Computed values

Task: estimate the GW (G0W0 from HSE06) result for wurtzite BP (space group P6_3mc) (ε_[11-20] = +3%, uniaxial).
Answer: calculated smallest direct gap 3.532 eV
As measured, BP (F-43m) has a smallest direct gap of 4.25 eV (film, photo- and electroreflectance).

Q: What does r2SCAN give for Sc3HfAl2C2 (space group P3m1) (keeping the Sc3HfSn2C2 lattice)?
A: The density of states within about 0.2 eV of the Fermi level is 0.502 states/eV per atom.

Q: What does HSE06 give for WNb2Al (space group P4/mmm)?
A: The energy of formation is -0.2 eV/atom.

Q: What does r2SCAN give for HgZn2Se3 (space group Imm2) (remark: without LO-TO splitting)?
A: The top optical phonon is 219 cm-1.

Task: estimate the HSE06+D3 result for HfPtSSe3 (space group P3m1) (+4.5% biaxial strain in the (0001) plane, other dimensions held).
Answer: calculated band gap 1.1 eV

Task: estimate the HSE06+D3(BJ) result for ZrVI6 (space group P-31m) (at p = 2 GPa) (remark: not the ground state).
Answer: calculated band gap 1.2 eV

Task: estimate the PBEsol result for Na2InGaH4 (space group Amm2) (ε_[001] = +0.8%, uniaxial).
Answer: volume 16 Å³/atom

Q: What does optB86b-vdW give for Sn2S3Se (space group C2/m) (remark: doubtful: it includes the strain energy of another functional's geometry)?
A: The energy of formation is -0.5 eV/atom.

Task: estimate the r2SCAN result for InAlPAs (space group R3m).
Answer: volume 24 Å³/atom

Q: What does PBEsol give for Zn3Ga2Se6 (space group R3) (ε_[0001] = -1%, uniaxial) (remark: doubtful)?
A: The mean electronic relative permittivity is 7.577 and the long-wavelength refractive index (mean over directions) is 2.753.

Task: estimate the LDA result for Heusler Rh2CuSn (space group Fm-3m).
Answer: density of states within about 0.2 eV of the Fermi level 0.386 states/eV per atom and mean Fermi velocity 5.267 10⁵ m/s

Task: estimate the SevenNet-0 (machine-learned potential) result for CrRh4 (space group I4/m) (ε_[100] = -0.5%, uniaxial).
Answer: lowest optical phonon at the zone centre (negative if imaginary) 107.5 cm⁻¹

Task: estimate the BLYP result for ScRhGa5 (space group P4/mmm).
Answer: density of states within about 0.2 eV of the Fermi level 0.380 states/eV per atom

Q: What does LDA give for PoCl (space group C2/m) ((001) biaxial strain, ε = +2.25%) (remark: doubtful: it relaxed to a cell whose proportions differ from the given one's by over 8%; without LO-TO splitting)?
A: The top optical phonon is 188 cm-1.

Task: estimate the r²SCAN+D3(BJ) result for VSb2 (space group I4/mcm).
Answer: volume 20 Å³/atom
Experiment gives it a volume of 20.18 Å³/atom (293 K, diffraction).

Task: estimate the PBEsol result for Hf3ZrCN3 (space group P3m1).
Answer: bulk modulus 263 GPa

Task: estimate the PBEsol result for CdInGaTe4 (space group I-4).
Answer: calculated band gap 0.9 eV

Task: estimate the HSE06 result for Mg2Al3In3 (space group C222).
Answer: density of states within about 0.4 eV of the Fermi level 0.344 states/eV per atom, highest zone-centre vibration of the computed cell 233.2 cm⁻¹ and energy of mixing from MgIn3 and MgAl3 in the I4/mmm structure 66.47 meV/atom

Q: What does LDA give for HfTi4S4Se6 (space group P3m1) (ε_[1-100] = -2.4%, uniaxial)?
A: The density of states within about 0.4 eV of the Fermi level is 0.360 states/eV per atom.

Q: What does HSE06 give for Ta7Mo (space group Cmmm) ((010) biaxial strain, ε = -2.4%)?
A: The calculated band gap is 0.0 eV.

Task: estimate the r2SCAN result for Li4OCl2 (space group I4/mmm).
Answer: density 2.062 g/cm³, mean distance to the nearest neighbour 2.077 Å, lattice constant a 3.806 Å, lattice constant c 12.75 Å and mean distance from the Cl site to its 9 nearest neighbours 2.689 Å

Task: estimate the PET-MAD-S 1.6 (machine-learned potential) result for Si5C4Ge (space group I-4).
Answer: energy of formation 0.0 eV/atom

Task: estimate the rVV10 result for SnZr3SSe7 (space group P3m1).
Answer: energy of formation -1.1 eV/atom

Q: What does PBEsol give for Sn3GeO8 (space group P-4m2) (at p = 2.5 GPa) (remark: without LO-TO splitting)?
A: The top optical phonon is 780 cm-1.